HfIr₂Pt [#12] / DFT (r2SCAN) / formation energy per atom: -0.97 eV/atom
CsPd₂Si₂ [#139] / r2SCAN+rVV10 / magnetic moment per atom: 0.00 μB/atom
ThTe2 [P63/m], (10-10) surface / r2SCAN+rVV10 / E_surf: 0.36 J/m²
Al₉Ga₂₇N₃₆:Hg / VASP (PBE) / defect energy level relative to the valence band maximum: 0.6501 eV / activation energy for hole capture: 0.472 eV / temperature of the DLTS peak maximum: 368 K / luminescence energy E_lum: 3.02 eV
wurtzite BeO [P63mc] / r2SCAN+rVV10 / mass density: 3.05 g/cm³ / formation energy ΔE_cp relative to the most competing phases: -2991 meV per atom / cohesive energy (E_coh): 6.39 eV/atom [expt.: density 3.02 g/cm³ (wurtzite, ceramic, 298 K), cohesive energy 1170 kJ/mol (enthalpy of atomization)]
Th₂AuGe₃ [#44] / r2SCAN+rVV10 / mass density: 10.78 g/cm³ / formation energy ΔE_cp relative to the most competing phases: 47 meV per atom / cohesive energy (E_coh): 5.52 eV/atom / DOS at E_F: 0.36 per eV per atom
20 µm, 4×10¹⁵ cm⁻³ doped 3C-AlGaN₂ drift region / DFT (PBEsol) / formation energy relative to the binaries: 16.0 meV per atom
CsLiO [#129] / HSE06+D3 / magnetic moment per atom: 0.00 μB/atom
Na₂CdS₂ [#164] / DFT (r2SCAN) / mass density: 3.48 g/cm³ / formation energy ΔE_cp relative to the most competing phases: 129 meV per atom / cohesive energy (E_coh): 2.81 eV/atom
Na3Al3(PO4)4 [P-1] / DFT (r2SCAN) / calculated smallest direct band-gap energy E_g,dir: 5.72 eV
ZrCl [#166] / optB86b-vdW / magnetic moment per atom: 0.00 μB/atom
KCuSc₂S₄ [#160] / DFT (r2SCAN) / mass density: 3.25 g/cm³ / formation energy ΔE_cp relative to the most competing phases: 19 meV per atom / cohesive energy (E_coh): 4.83 eV/atom
orthorhombic SiS2 [Ibam] / DFT (r2SCAN) / volume per atom: 26.6 A^3/atom [expt.: volume 24.65 Å³/atom (diffraction)]
MoS₂ doped to 10^20.5 cm⁻³ with titanium and grown at 1100 °C with the anion chemical potential a fraction 0.3 of the way from the anion-poor to the anion-rich limit / our DFT code (r2SCAN) / decimal logarithm of the hole number density per cubic centimetre: 19.30 / log10 of the number of compensating elementary charges per cm³: 19.73 / supersaturation (μ − μ_sat): 0.707 eV
WTc2As [Fm-3m] / r2SCAN+rVV10 / formation energy per atom: 0.13 eV/atom
Si: the Si(001) surface with 1 Ge and 3 O added, and 1 Si removed, structure 6bac0f / our DFT code (PBEsol) / energy difference ΔE with respect to the starting configuration: -4.14 eV
(103)-oriented Ir₃B₂ surface [#139] / RPBE / DFT (RPBE) adsorption energy for N*: -0.25 eV / DFT (RPBE) adsorption energy for O*: -0.36 eV / RPBE adsorption energy of N relative to that of O: 0.11 eV
SnGeO₃ [#148] / DD-r2SCANH with spin-orbit coupling / calculated bandgap energy: 3.54 eV
HfO₂ with a vacant 4-coordinated lattice site at Δμ(O) = −2 eV / VASP (PBEsol, Makov-Payne) / trap depth of the first electron: 1.83 eV / relaxation energy for the first trapped electron: 1.11 eV / effective correlation energy U: 0.350 eV / E_bind: 0.000 eV
MgMo2B2 [P4/mbm] / DFT (PBEsol) / formation energy per atom: -0.22 eV/atom
YCoGa [Pnma] / DFT (r2SCAN) / magnetic moment per atom: 0.00 μB/atom
(022̄1)-oriented KNi₁₂B₆ surface [#166], treated as non-magnetic / DFT (r2SCAN) / E_surf: 1.88 J/m²
SnS grown in a hydrogen ambient (10^−2 bar, 350 °C, anion share 1) with Li at a doping level of 10^18.32 cm⁻³ and given a post-growth anneal at 250 °C / our DFT code (r2SCAN) (remark: hydrogen from H2 or its compound with the anion, whichever gives it the lower chemical potential) / decimal logarithm of the hole number density per cubic centimetre: 19.63 / log10 concentration at the solubility limit (at./cm³): 20.27 / supersaturation (μ − μ_sat): -0.376 eV
Ba₂Ca(BO₃)₂ [#12] / DFT (PBE) / mass density: 4.40 g/cm³ / formation energy ΔE_cp relative to the most competing phases: -25 meV per atom / cohesive energy (E_coh): 6.21 eV/atom
GaIn₃Sb₄ subjected to a strain of −1.5% / DFT (PBEsol) / formation energy relative to the binaries: 10.3 meV per atom
FeN [#216] / DFT (r2SCAN) / J_s: 0.00 T / energy gain of the FM state over the most stable alternative spin configuration: -261 meV per magnetic atom
Lu₂Si₂O₇ [#12] / DFT (r2SCAN) / low-frequency dielectric constant: 8.5
CN/Ge₁Si₁/H stack (1.7% compressive strain, 2.5E13 electrons/cm²) / Quantum ESPRESSO (PBE, charged gate) / energy-gap Stark shift: 74 meV
Rb4SiO4 [I-4] / DFT (r2SCAN) / volume per atom: 20.8 A^3/atom
Ba₁₁Te₃Se₆F₄ [#166] / r2SCAN+rVV10 / magnetic moment per atom: 0.00 μB/atom
InSbO₄ [#109] / hybrid DFT (HSE06) / calculated smallest direct band-gap energy E_g,dir: 1.93 eV
ZrTiSb [#139] / DFT (r2SCAN) / mass density: 7.01 g/cm³